formula	space group	case	method	remark	result	experiment
Mg-Zn-Sn-Al compound MgZnSnAl₂	I4mm, No. 107	-	DFT-PBEsol	-	density of states within about 0.2 eV of the Fermi level 0.385 states/eV per atom	-
H₆InGaN₂F₆	Cm, No. 8	+1% (001) biaxial strain	DFT-r2SCAN	doubtful	hole mass (harmonic mean over directions) 4.499 m_e	-
RaSiCl₆	R3̄, No. 148	-	M05	-	calculated smallest direct gap 5.362 eV	-
C₁₀H₇N₃	P1̄, No. 2	-	HSE06+D3	-	volume 10.3 Å³/atom	volume = 10.56 Å³/atom (293 K, diffraction)
Ti3NbSi2	Cmcm	-	BEEF-vdW	-	calculated band gap 0.00 eV	-
Sn2Ge2SeSTe2	Pm	-	DFT-HSE06	-	shortest distance from Se to its first shell of neighbours 2.833 Å; longest distance from Se to its first shell of neighbours 3.073 Å	-
chromium tantalum hafnium carbide Cr₂TaHfC₄	P2/m, No. 10	-	PBEsol+DMFT	not the ground state	calculated band gap 0.00 eV	-
SbSe2	C2/m	+2% biaxial strain in the (001) plane	DD-RSH-CAM	-	calculated band gap 1.05 eV	-
Ti-Ta compound Ti₃Ta₇	C2/m, No. 12	-	DFT-r2SCAN	-	density 13.17 g/cm³; mean distance to the nearest neighbour 2.821 Å; lattice constant a 13.97 Å; lattice constant b 4.641 Å; lattice constant c 5.701 Å; β of the conventional cell 106.0 °	-
CaS₂C₂O₆F₆	R3̄, No. 148	-1.2% (0001) biaxial strain	r2SCAN+D3(BJ)	-	mean distance to the nearest neighbour 1.449 Å; shortest distance from F to its first shell of neighbours 1.341 Å; longest distance from F to its first shell of neighbours 1.341 Å; strain normal to the (0001) plane 0.735 %	-
Ga₃In₂P₄Sb	Cm, No. 8	+1.2% strain applied along the [010] axis	DFT-r2SCAN	-	lattice constant a 13.38 Å; lattice constant b 4.125 Å; lattice constant c 9.958 Å; density 4.734 g/cm³; mean distance to the nearest neighbour 2.428 Å; shortest distance from P to its first shell of neighbours 2.367 Å	-
lanthanum lutetium potassium fluoride LaLuK₂F₈	P4/mmm, No. 123	-	DFT-PBEsol	-	volume 15.7 Å³/atom	-
tantalum molybdenum carbide Ta₃MoC₄	I4/mmm, No. 139	-	DFT-PBEsol	-	formation energy -0.49 eV/atom	-
barium yttrium oxide Ba₂Y₂O₅	P2₁/c, No. 14	same cell size and shape as Ba₂Bi₂O₅	DFT-PBEsol	-	extinction coefficient at 589 nm 0.000	-
Nb-Al compound Nb₄Al	Fmmm, No. 69	-0.75% strain applied along the [001] axis	DFT (LDA)	-	density of states within about 0.2 eV of the Fermi level 0.982 states/eV per atom	-
Nb2AlN	P63/mmc	-2.4% biaxial strain in the (10-10) plane	MACE-MPA-0 (machine-learned potential)	-	volume 13.9 Å³/atom	-